HSE06@PBE gives Ga5AlP6 in Cm (+3% biaxial strain in the (001) plane) a calculated bandgap energy of 1.8 eV.
HSE06@PBE gives InAlSb2 in P3m1, no. 156 a calculated bandgap energy of 1.0 eV.
HSE06@PBE predicts that HfSi5N8 in R-3m, no. 166 has a calculated bandgap energy of 3.3 eV.
PBE predicts that Si2CGe in P3m1, no. 156 (at 12 GPa) has a calculated bandgap energy of 0.0 eV.
MS2 predicts that GaAlSb2 in P3m1, no. 156 has a calculated bandgap energy of 0.5 eV.
BLYP gives NbSi4C5 in I-4m2, no. 119 (-0.5% [001] uniaxial strain) a calculated bandgap energy of 0.0 eV.
HSE06 gives a sheet of WSeTe a calculated bandgap energy of 1.8 eV.
HSE06 predicts that K2TaVO6 in Fm-3m, no. 225 (using the K2TaNbO6 cell parameters) has a calculated bandgap energy of 1.7 eV.
r²SCAN predicts that ZrNiSi2 in P4/mmm, no. 123 has a calculated bandgap energy of 0.0 eV.
PBEsol predicts that laurite (RuS2) has a calculated bandgap energy of 0.5 eV. When RuS2 (Pa-3) is measured, the band gap is 1.22 eV (single crystal, optical absorption).
PBEsol0 predicts that Sc2Ge2Se2S3 in P3m1, no. 156 (biaxial ε_∥ = -1%, (0001) plane) has a calculated bandgap energy of 2.0 eV.
PBE predicts that Cs3Cl2Br in P-6m2, no. 187 has a calculated bandgap energy of 4.4 eV.
LDA predicts that Ga5AlN5Sb in Cm has a calculated bandgap energy of 0.0 eV.
PBE0 gives Cu2FeSnS4 in Fmm2, no. 42 (+1% [100] uniaxial strain) a calculated bandgap energy of 1.9 eV. Measurements on unstrained Cu2FeSnS4 (I-42m) find an optical gap of 1.32 eV (at an unstated temperature, from a Tauc plot of absorbance, the lower of two powders, the other giving 1.39 eV).
HSE06@PBE gives SBr in Aea2 a calculated bandgap energy of 2.9 eV.
HSE06 gives Pb2ZrTiO6 in R3m, no. 160 a calculated bandgap energy of 4.1 eV.